Formula	Symmetry	Case	lab value	Method	Remark	Result
Sr2NCl	#166	(0001)-plane biaxial strain: -1.5%	-	DFT-PBE	without LO-TO splitting	highest optical phonon frequency at Γ 389 cm^-1
m-Ni4B3	-	(100) biaxial strain, ε∥ = +2%, ε⊥ = 0	-	vdW-DF-C09	-	theoretical band-gap energy 0.00 eV
FeLaO3	#164	-	-	DFT-PBEsol	-	theoretical band-gap energy 0.17 eV
ordered PbGe2.5Si2.5	#156	-	-	PET-OMat-S (machine-learned potential)	-	bulk modulus K 56 GPa
WMo2ReS8	Imm2	+2.4% biaxial strain in the (010) plane	-	GFN1-xTB (tight binding)	doubtful: it relaxed to a cell whose proportions differ from the given one's by over 8%	density of states within about 0.4 eV of the Fermi energy 0.230 states/eV per atom; energy relative to the unstrained structure 11.01 meV per atom; ⟨σ∥⟩ (tension positive) 4.149 GPa
CsRbGe2Cl6	P4/mmm	-	-	DFT-PBEsol	-	ΔEf -1.38 eV/atom
BiTeBr	P63mc	-	BiTeBr (P3m1): smallest direct gap = 0.59 eV (absorption edge)	r2SCAN+D3(BJ)	-	theoretical lowest direct bandgap 1.470 eV
Pb2SeTe	R-3m	+1% biaxial strain in the (0001) plane	-	DFT (r2SCAN)	without LO-TO splitting	highest optical phonon frequency at Γ 122 cm^-1
In5N3As2	#119	-	-	SCAN	-	theoretical band-gap energy 0.00 eV
Pr2Cr2Co15	C2/m	-	-	DFT-PBE	-	unit cell dimension a 9.424 Å; b-axis length 8.440 Å; c lattice constant 6.299 Å; β (conventional cell) 99.20 degrees
Co3In2Te2	R-3m	spins alternating (0001) planes	-	BLYP	doubtful: it includes the strain energy of another functional's geometry	ΔE vs. the FM-initialized calculation 27.77 meV per Co atom
AlInZn2O5	#194	(0001) biaxial strain, ε∥ = +2%, ε⊥ = 0	-	MACE-MPA-0 (machine-learned potential)	-	energy relative to the unstrained structure 9.392 meV per atom; ⟨σ∥⟩ (tension positive) 6.052 GPa
BiMn2SrO6	#107	ferromagnetic (101) sheets with alternating magnetization	-	DFT (r2SCAN)	-	magnetic moment 0.10 Bohr magnetons per atom
GeSb2S4	#160	ε_[11-20] = +3%, uniaxial	-	rev-vdW-DF2	-	volume 23.4 Å³ per atom
zinc-blende Si0.5Ge0.5	-	(001)-plane biaxial strain: +0.75%	Si0.5Ge0.5 (diamond-type random alloy, Fd-3m): highest zone-centre phonon = 490 cm⁻¹ (film, 300 K, Raman scattering)	GFN1-xTB (tight binding)	without LO-TO splitting	highest optical phonon frequency at Γ 328 cm^-1
NaMnZrF7	Cmcm	-	-	PBE+U	-	unit cell dimension a 6.781 Å; b-axis length 10.71 Å; c lattice constant 8.252 Å
ordered Hg0.5Zn0.5S	#156	-	-	TASK	-	harmonic mean of the directional hole effective masses 0.452 m_0
cubic AlLaO3	-	ε_[111] = +0.8%, uniaxial	unstrained AlLaO3 (Pm-3m): volume = 11.11 Å³/atom (diffraction)	DFT (r2SCAN)	-	volume 10.9 Å³ per atom
CuKO	#216	-	CuKO (I-4m2): volume = 19.82 Å³/atom (diffraction)	DFT (r2SCAN)	-	volume 16.1 Å³ per atom
Mg4CI4	#139	-	-	DFT-PBE	doubtful: it includes the strain energy of another functional's geometry	ΔEf -0.31 eV/atom
ZnCs3Cl5	#140	ε_[100] = +0.5%, uniaxial	-	DFT-PBEsol	doubtful	harmonic mean of the directional hole effective masses 2.140 m_0
SnCoLa2O6	#225	-	-	CHGNet 0.3.0 (machine-learned potential)	without LO-TO splitting	highest optical phonon frequency at Γ 842 cm^-1
Mo2TaC3	#187	ε_[0001] = +1.6%, uniaxial	-	DFT-PBE	-	unit cell dimension a 2.951 Å; c lattice constant 17.36 Å; calculated density 10.37 g/cc; average nearest-neighbor distance ⟨dNN⟩ 2.214 Å; minimum first-shell distance around Ta 2.249 Å; longest center-to-vertex distance in the Ta coordination polyhedron 2.305 Å
MnSbPO5	#12	-	-	DFT (r2SCAN)	-	largest atomic spin magnetic moment 4.610 Bohr magnetons